First-principles data

Cs3SCl (space group Pnma) / r2SCAN meta-GGA / shear modulus G: 5 GPa / Young's modulus (Y): 13 GPa
Ta4N5 (space group I4/m) / r2SCAN+rVV10 / shear modulus G: 187 GPa / Young's modulus (Y): 468 GPa
hexagonal palladium lead antimonide Pd3Pb2Sb (space group P6_3/mmc) / r2SCAN+rVV10 / shear modulus G: 25 GPa / Young's modulus (Y): 71 GPa
monoclinic InAsS4 (space group P2/m) / r2SCAN+rVV10 / shear modulus G: 21 GPa / Young's modulus (Y): 53 GPa
tetragonal cadmium indium tin phosphide CdIn2SnP4 (space group I-42m) / r2SCAN+rVV10 / shear modulus G: 32 GPa / Young's modulus (Y): 84 GPa
rhombohedral magnesium indium selenide Mg3In2Se6 (space group R-3m) / r2SCAN+rVV10 / shear modulus G: 20 GPa / Young's modulus (Y): 51 GPa
hexagonal Sc-Ni-In compound Sc3Ni2In3 (space group P-62m) / r2SCAN meta-GGA / shear modulus G: 47 GPa / Young's modulus (Y): 121 GPa
Zr4TaC4 (space group I4/m) / DFT (PBEsol) / shear modulus G: 133 GPa / Young's modulus (Y): 328 GPa
Hf3Co8Zn (space group R3m) / r2SCAN meta-GGA / shear modulus G: 48 GPa / Young's modulus (Y): 132 GPa
tetragonal Ta-Ga compound TaGa2 (space group I4_1/amd) / r2SCAN meta-GGA / shear modulus G: 71 GPa / Young's modulus (Y): 183 GPa
tetragonal magnesium boride MgB2 (space group I4_1/amd) / r2SCAN+rVV10 / shear modulus G: 126 GPa / Young's modulus (Y): 300 GPa [experimental value: MgB2 (P6/mmm): shear modulus = 115.6 GPa (polycrystal, 295 K, resonant ultrasound spectroscopy), Young's modulus = 385 GPa (single crystal, 60 mN load, inclusion grains in sintered sample, nanoindentation)]
W3Co3N (space group Fd-3m) / r2SCAN meta-GGA / shear modulus G: 123 GPa / Young's modulus (Y): 324 GPa
Hg2SeS (space group P-4m2) / DFT-LDA / shear modulus G: 15 GPa / Young's modulus (Y): 42 GPa
hexagonal hafnium telluride Hf2Te3 (space group P6_3/mmc) / r2SCAN+rVV10 / shear modulus G: 20 GPa / Young's modulus (Y): 50 GPa
orthorhombic lutetium molybdenum silicide LuMoSi (space group Pnma) / r2SCAN meta-GGA / shear modulus G: 87 GPa / Young's modulus (Y): 216 GPa
Ta4Nb3 (space group R-3m) / r2SCAN+D4 / shear modulus G: 54 GPa / Young's modulus (Y): 147 GPa
orthorhombic calcium lanthanum germanide CaLaGe3 (space group Cmcm) / r2SCAN meta-GGA / shear modulus G: 27 GPa / Young's modulus (Y): 70 GPa
monoclinic nickel platinum silicide Ni3PtSi4 (space group P2_1/m) / r2SCAN meta-GGA / shear modulus G: 92 GPa / Young's modulus (Y): 236 GPa
tetragonal W-Al compound WAl (space group P4/nmm) / r2SCAN meta-GGA / shear modulus G: 124 GPa / Young's modulus (Y): 309 GPa
monoclinic strontium vanadium oxide Sr4V4O11 (space group C2/m) / r2SCAN meta-GGA / shear modulus G: 54 GPa / Young's modulus (Y): 142 GPa
orthorhombic yttrium iridium germanide YIrGe (space group Pnma) / r2SCAN+rVV10 / shear modulus G: 74 GPa / Young's modulus (Y): 191 GPa
orthorhombic Ba-Sn-Bi compound Ba2Sn2Bi (space group Cmmm) / r2SCAN+rVV10 / shear modulus G: 17 GPa / Young's modulus (Y): 45 GPa
orthorhombic manganese zinc nitride Mn2ZnN (space group Cmcm) / r2SCAN meta-GGA / shear modulus G: 76 GPa / Young's modulus (Y): 183 GPa
hexagonal scandium gallium telluride Sc10Ga3Te3 (space group P-62m) / r2SCAN+rVV10 / shear modulus G: 53 GPa / Young's modulus (Y): 130 GPa
monoclinic ZrCu2Se2S (space group C2/m) / r2SCAN meta-GGA / shear modulus G: 24 GPa / Young's modulus (Y): 63 GPa
rhombohedral Ga4CdSb4Se (space group R3m) / r2SCAN+rVV10 / shear modulus G: 30 GPa / Young's modulus (Y): 76 GPa
tetragonal Ta-Re compound Ta5Re3 (space group P4/mmm) / r2SCAN meta-GGA / shear modulus G: 143 GPa / Young's modulus (Y): 365 GPa
cubic zirconium iron nitride Zr4Fe2N (space group Fd-3m) / r2SCAN meta-GGA / shear modulus G: 69 GPa / Young's modulus (Y): 178 GPa
monoclinic lutetium zirconium oxide Lu2ZrO5 (space group C2/c) / r2SCAN meta-GGA / shear modulus G: 67 GPa / Young's modulus (Y): 178 GPa
tetragonal SiSe2 (space group P4_2/nmc) / r2SCAN+rVV10 / shear modulus G: 17 GPa / Young's modulus (Y): 44 GPa
monoclinic Sr4LaO10B3 (space group Cm) / r2SCAN meta-GGA / shear modulus G: 33 GPa / Young's modulus (Y): 87 GPa
rhombohedral zinc titanium fluoride ZnTiF6 (space group R-3) / r2SCAN+U+rVV10 / shear modulus G: 32 GPa / Young's modulus (Y): 72 GPa